At the PET-MAD-S 1.6 (machine-learned potential) level, trigonal Hg<sub>6</sub>SSe<sub>5</sub> in P3m1 shows an enthalpy of formation of -0.25 eV atom⁻¹.
At the Stillinger-Weber (force field) level, rhombohedral HgCdSTe in R3m (remark: without LO-TO splitting) shows a maximum zone-center phonon frequency (no LO-TO splitting) of 347 cm-1.
Experiment gives CdS (P63mc) an electronic permittivity of 5.32 (wurtzite, 298 K) and a refractive index of 2.34 (low-intensity index). At the GGA-PBEsol level, wurtzite CdS in P63mc (remark: doubtful) shows a mean electronic dielectric constant ε<sub>∞</sub> of 6.285 and an orientationally averaged refractive index in the long-wavelength limit of 2.507.
At the GGA-PBEsol level, monoclinic Fe<sub>3</sub>NiP<sub>4</sub> in Pm (uniaxial [100] strain of +1.5%) shows a maximum distance from Ni to its first-shell neighbors of 2.735 Å and an average Poisson strain of -0.377 %.
In the lab, CsCuCl3 (P6122) at ambient pressure shows a volume of 26.94 Å³/atom (diffraction). According to CHGNet 0.3.0 (machine-learned potential), high-temperature hexagonal CsCuCl<sub>3</sub> in P6<sub>3</sub>/mmc (under 0.5 GPa pressure) has a cell volume per atom of 27.0 Å3/atom.
At the GGA-PBEsol level, ferroelectric orthorhombic ZrO<sub>2</sub> (under biaxial strain of +0.5% in the (001) plane) shows a lowest Γ-point phonon frequency excluding acoustic modes (imaginary reported as negative) of 123.1 cm-1.
According to PBE+D3(BJ), orthorhombic Sn<sub>7</sub>ZnO<sub>8</sub> in Pmm2 (under biaxial strain of -1% in the (001) plane) has a calculated smallest direct gap of 1.323 eV.
At the GGA-PBEsol level, ZrVAl6 in P4/mmm (+2.25% shear strain between [110] and [001]) shows an electronic density of states near the Fermi level (within about 0.2 eV) of 0.633 states/eV per atom, a near-E<sub>F</sub> spin polarization of 31.35 %, a largest local magnetic moment (spin contribution) of 1.298 μB, an E(ε) − E(0) of 2.181 meV per atom and a shearing stress (τ) of 1.959 GPa.
At the LDA level, monoclinic PtNiGeSi in P2<sub>1</sub> shows an electronic density of states near the Fermi level (within about 0.2 eV) of 0.402 states/eV per atom.
At the optB88-vdW level, CuPt-ordered In<sub>2</sub>AsSb shows a single-crystal elastic constant C44 of 17.75 GPa, a Hill-averaged Poisson ratio of 0.291, an empirical Vickers hardness estimate of 2.982 GPa, an aggregate compressional wave velocity V<sub>P</sub> of 3.564 km s⁻¹, an isotropic aggregate V<sub>S</sub> of 1.934 km s⁻¹ and a Debye temperature from elastic wave velocities of 199.2 K.
At the LDA level, CrF2 in P21/c shows a magnetic moment of 1.33 μ_B/atom.
According to MACE-MPA-0 (machine-learned potential), monoclinic PtSTe in P2/m (67% unlike-species pairs, Pm ordering) (remark: doubtful: it includes the strain energy of another functional's geometry) has an energy relative to the P21/m ordering of 5.049 meV per atom.
According to HSE06@PBE, trigonal SrGaSnH in P3m1 (same cell size and shape as SrGaGeH) has a calculated smallest direct gap of 1.848 eV.
According to GGA-PBEsol, tetragonal MoWO<sub>6</sub> in P4mm (remark: doubtful: the gap is so narrow that the bands may be crossed or inverted) has a calculated smallest direct gap of 0.103 eV.
According to GGA-PBEsol, Na4BN2Cl in P4/mmm has a calculated smallest direct gap of 1.185 eV.
Measurements on Sb2S3 (black, Pnma) find a density of 4.64 g/cm³ (298 K). According to PBE+D3(BJ), Sb2S3 in R-3m has a ρ<sub>calc</sub> of 4.797 g/cc, a nearest-neighbor distance averaged over all atoms of 2.703 Å, a length of lattice vector a of 3.877 Å, a c lattice constant of 27.10 Å and a first-shell ⟨d⟩ at the S site of 2.765 Å.
At the PBE+D3(BJ) level, MoReS2Se2 in P-6m2 (+2.4% biaxial strain in the (0001) plane) shows an ε<sub>⊥</sub> (normal to the (0001) plane) of -2.010 %.
According to GGA-PBEsol, rhombohedral In<sub>3</sub>V<sub>2</sub>As<sub>3</sub> in R32 has an electronic density of states near the Fermi level (within about 0.2 eV) of 0.505 states/eV per atom, a near-E<sub>F</sub> spin polarization of 24.99 % and a largest local magnetic moment (spin contribution) of 1.909 μB.
Experimentally, Si3N4 (cubic spinel, Fd-3m) at ambient pressure has a band gap of 4.8 eV (powder, soft X-ray absorption and emission spectroscopy). According to GGA-PBEsol, β-Si<sub>3</sub>N<sub>4</sub> in P6<sub>3</sub>/m (under 10 GPa pressure) has a calculated smallest direct gap of 4.508 eV.
According to r²SCAN, monoclinic Hf<sub>2</sub>TiVO<sub>8</sub> in Cm (uniaxial [001] strain of -1.5%) has a cell volume per atom of 13.0 Å3/atom.
According to rSCAN, orthorhombic LiPt<sub>4</sub>Au<sub>2</sub>Cd in Pmmm has a calculated bandgap energy of 0.00 eV.
At the r²SCAN level, In2O3 in P-4m2 shows an electronic density of states near the Fermi level (within about 0.2 eV) of 0.193 states/eV per atom.
As measured, LaBr3 (P63/m) has a band gap of 5.9 eV. According to HSE06@PBE, hexagonal LaBr3 in P63/m has a calculated bandgap energy of 5.39 eV.
In experiments on unstrained AlN (P63mc), the electronic permittivity is 4.6. At the PBE+D3(BJ) level, wurtzite AlN in P63mc (+1.6% biaxial strain in the (10-10) plane, other dimensions held) shows a lowest Γ-point phonon frequency excluding acoustic modes (imaginary reported as negative) of 234.0 cm-1 and a mean electronic dielectric constant ε<sub>∞</sub> of 4.567.